Computed values

We ran EAM (force field) on Ti3Mo [P4/nmm, No. 129] and found that its atomic volume is 17.0 A^3/atom.
We ran DFT-PBEsol on CoNi3Te4O4 [I4mm] and found that its theoretical density is 6.413 g cm⁻³, its average nearest-neighbor distance is 2.089 Å, its unit-cell parameter a is 5.235 Å, its cell length c is 15.29 Å, its average bond length from Ni to its 4 closest atoms is 1.924 Å and its average bond length from Co to its 4 closest atoms is 1.874 Å.
We ran HISS on ZrAuAl5 [P4/mmm] and found that its atomic volume is 17.6 A^3/atom.
When Ti3Si [Pm-3n, No. 223] is calculated with HISS, the average DOS within approximately ±0.2 eV of the Fermi level is 1.173 states/eV per atom.
We ran DFT (r2SCAN) on Sn2Ge5Si [P3m1, No. 156] (uniaxially strained by -3% along [0001]) and found that its E(ε) − E(0) is 9.610 meV atom⁻¹ and its uniaxial stress (tension positive) is -4.060 GPa.
When Pb3Sn2Se4Te [R3m, No. 160] is calculated with mBEEF (remark: doubtful: the cell's symmetry or starting geometry may have kept it from a lower structure), the computed smallest direct gap is 0.440 eV.
When Sn2Zn2SSe3 [R3m, No. 160] is calculated with MACE-MPA-0 (machine-learned potential), the heat of formation is -0.49 eV per atom.
We ran WC on BaMgPtGe2 [I-4m2, No. 119] and found that its average DOS within approximately ±0.2 eV of the Fermi level is 0.406 states/eV per atom.
We ran r2SCAN+SOC on TaTiRu6 [P4/mmm, No. 123] and found that its average DOS within approximately ±0.2 eV of the Fermi level is 1.142 states/eV per atom.
When Na2InGaSe4 [I-42m, No. 121] is calculated with DFT (r2SCAN), the heat of formation is -0.96 eV per atom.
We ran DFT-PBEsol on Au4Ca4BiSb3 [P-43m, No. 215] and found that its atomic volume is 25.5 A^3/atom.
When Al5PAs3Sb [R3m, No. 160] is calculated with DFT-PBEsol (remark: doubtful), the relative permittivity ε_r (electronic contribution, averaged over directions) is 9.850 and the direction-averaged n(0) is 3.139.
When K5AgO2Po [P4/mmm] is calculated with LMBJ, the conduction-band effective mass is 0.65 m0.
When Ni7Cu [Fm-3m, No. 225] (with the lattice vectors of Ni7Ag) is calculated with hybrid DFT (HSE06), the magnetization M is 0.68 Bohr magnetons per atom.
We ran DFT (r2SCAN) on Cd2SnSe2S2 [Fmm2, No. 42] and found that its computed E_g is 1.76 eV.
When Cu2GaAlO4 [Pnnm] is calculated with TASK, the computed smallest direct gap is 2.367 eV.
When In2GaP2Bi [Cm, No. 8] is calculated with DFT-PBEsol, the computed E_g is 0.00 eV.
We ran DFT-PBEsol on InAl3N3Sb [Pm, No. 6] and found that its bulk elastic modulus is 85 GPa.
When Ba2SnPbO6 [C2/m, No. 12] is calculated with DFT-PBEsol (remark: doubtful), the relative permittivity ε_r (electronic contribution, averaged over directions) is 6.524 and the direction-averaged n(0) is 2.554.
When Ta2Mo3Ni [R-3m, No. 166] is calculated with PET-OMat-S (machine-learned potential), the Voigt–Reuss–Hill shear modulus is 65.88 GPa, the E_VRH is 179.2 GPa, the elastic stiffness constant C11 is 306.5 GPa, the elastic stiffness constant C12 is 192.1 GPa, the elastic stiffness constant C13 is 147.0 GPa and the elastic stiffness constant C33 is 340.2 GPa.
When Hf3S5Te [P3m1, No. 156] is calculated with hybrid DFT (HSE06), the computed E_g is 0.00 eV.
When InGaS3 [Cmc2_1, No. 36] is calculated with HSE06+D3 (remark: without LO-TO splitting), the maximum zone-center phonon frequency (no LO-TO splitting) is 396 1/cm.
When In2SnPb [I-4m2, No. 119] (uniaxially strained by -1% along [010]) is calculated with DFT (LDA) (remark: without LO-TO splitting), the maximum zone-center phonon frequency (no LO-TO splitting) is 104 1/cm.
We ran WC on ScIn2AlN4 [P2/m] (remark: doubtful: it includes the strain energy of another functional's geometry) and found that its heat of formation is -0.68 eV per atom.
When LaZn2 [P6/mmm] is calculated with DFT (LDA), the average DOS within approximately ±0.4 eV of the Fermi level is 0.838 states/eV per atom and the largest normal-mode wavenumber at the simulation cell's Brillouin-zone center is 178.5 1/cm.
When NiB [P63/mmc] is calculated with hybrid DFT (HSE06), the average DOS within approximately ±0.2 eV of the Fermi level is 0.312 states/eV per atom and the average band velocity magnitude at E_F is 6.639 10⁵ m/s.
We ran r2SCAN+rVV10 on AgCuGa2Se4 [I-4, No. 82] (at a pressure of 6 GPa) and found that its computed smallest direct gap is 0.854 eV.
When Be3Hg2ZnSe6 [P3m1, No. 156] is calculated with MS0, the atomic volume is 21.7 A^3/atom.
We ran AM05 on chalcopyrite magnesium silicon phosphide [I-42d, No. 122] and found that its atomic volume is 21.0 A^3/atom. When it is measured, the volume is 20.65 Å³/atom (diffraction).
When RuPtGa2 [P4/mmm, No. 123] is calculated with hybrid DFT (HSE06) (remark: doubtful: it includes the strain energy of another functional's geometry), the heat of formation is -0.68 eV per atom.
We ran DFT (LDA) on γ-TiCu [P4/nmm, No. 129] ((110)-plane biaxial strain: -3%) and found that its average DOS within approximately ±0.2 eV of the Fermi level is 0.585 states/eV per atom and its average band velocity magnitude at E_F is 3.963 10⁵ m/s.
When indium (In) [I4/mmm, No. 139] is calculated with DFT (r2SCAN), the atomic volume is 26.3 A^3/atom. In experiments on In (I4/mmm), the volume is 25.49 Å³/atom (diffraction).